Computed values

Q: What does DFT (PBE) give for PtZn [Pm-3m]?
A: The atomic volume is 14.6 Å³ per atom.
Measurements on PtZn (P4/mmm) find a volume of 14.40 Å³/atom (diffraction).

Q: What does HSE06+D3 give for InBr₃ (indium tribromide) [P6₃/mmc]?
A: The atomic volume is 34.1 Å³ per atom.
In experiments on InBr3 (C2/m), the volume is 30.33 Å³/atom (diffraction).

Task: estimate the r2SCAN+rVV10 result for Ni(UO₂)₂(PO₄)₂·12H₂O [P-1].
Answer: atomic volume 9.7 Å³ per atom
Experimentally, it has a volume of 10.12 Å³/atom (diffraction).

Q: What does DFT (r2SCAN) give for TiO2 [Fd-3m]?
A: The atomic volume is 24.2 Å³ per atom.
In the lab, TiO2 (P42/mnm) shows a volume of 10.39 Å³/atom (diffraction).

Q: What does DFT (r2SCAN) give for the barium technetium oxide BaTcO₃ [Pm-3m]?
A: The atomic volume is 13.1 Å³ per atom.

Q: What does r2SCAN+U+rVV10 give for the chromium tantalum oxide Cr₂TaO₆ [P2₁]?
A: The atomic volume is 10.3 Å³ per atom.

Q: What does DFT (r2SCAN) give for YCu4Cd [F-43m]?
A: The atomic volume is 15.3 Å³ per atom.

Task: estimate the DFT (r2SCAN) result for the potassium nickel germanide KNi₂Ge₂ [I4/mmm].
Answer: atomic volume 20.2 Å³ per atom

Task: estimate the DFT (r2SCAN) result for SrZr2SnS6 [Pmn21].
Answer: atomic volume 23.4 Å³ per atom

Task: estimate the r2SCAN+rVV10 result for the hafnium nickel antimonide Hf₅NiSb₃ [P6₃/mcm].
Answer: atomic volume 19.7 Å³ per atom

Q: What does DFT (r2SCAN) give for LuAuAl [P-6m2] (no spin)?
A: The atomic volume is 20.0 Å³ per atom.

Q: What does DFT (r2SCAN) give for intermetallic BaRh₃Pb₂ [Pmmn]?
A: The atomic volume is 22.3 Å³ per atom.

Q: What does DFT (PBE) give for half-Heusler SnCuMg?
A: The atomic volume is 20.3 Å³ per atom.
Experimentally, it has a volume of 20.09 Å³/atom (diffraction).

Task: estimate the DFT (PBE) result for the lanthanum copper manganese oxide LaCu₄Mn₃O₁₂ [R-3].
Answer: atomic volume 9.9 Å³ per atom

Q: What does r2SCAN+U give for CaMnO₃ (calcium manganese oxide) [Fddd]?
A: The atomic volume is 11.9 Å³ per atom.

Task: estimate the DFT (r2SCAN) result for the strontium beryllium germanide SrBeGe [P-6m2].
Answer: atomic volume 22.0 Å³ per atom